Task: estimate the SCAN result for RuCuGa2 in Fm-3m.
Answer: computed E_g 0.00 eV

Task: estimate the N12 result for TaMnTe4 in P2/m (remark: doubtful: it includes the strain energy of another functional's geometry).
Answer: ΔE_f -0.16 eV/atom

Task: estimate the hybrid DFT (HSE06) result for PbCd2ZnSe4 in Pm.
Answer: lattice constant a 7.443 Å, unit cell dimension b 4.264 Å, c lattice constant 7.361 Å, ρ 5.818 g/cc, nearest-neighbor distance averaged over all atoms 2.595 Å and interaxial angle β in the conventional cell 96.48 degrees

Task: estimate the hybrid DFT (HSE06) result for Fe7Co in R-3m.
Answer: net magnetic moment μ 2.76 μB per atom

Task: estimate the DFT (r2SCAN) result for K2CdSnS4 in I-42m ((110) biaxial strain, ε = +1%).
Answer: lowest optical-branch frequency at the BZ center (negative for an imaginary mode) 65.06 cm^-1, mean electronic dielectric constant ε_∞ 4.460 and direction-averaged n(0) 2.112

Q: What does SevenNet-l3i5 (machine-learned potential) give for cubic BaTiO3 in Pm-3m?
A: The cell volume per atom is 13.1 Å³/atom.
Experimentally, BaTiO3 (Pm-3m) has a volume of 13.14 Å³/atom (298 K, diffraction).

Q: What does BEEF-vdW give for HfZnAl2 in I4/mmm?
A: The ΔE_f is -0.23 eV/atom.

Q: What does PBEsol+SOC give for Zr2MoRu in Fm-3m?
A: The density of electronic states g(E) within roughly 0.2 eV on either side of the Fermi level is 1.078 states/eV per atom and the average electron speed at the Fermi level is 4.408 10⁵ m/s.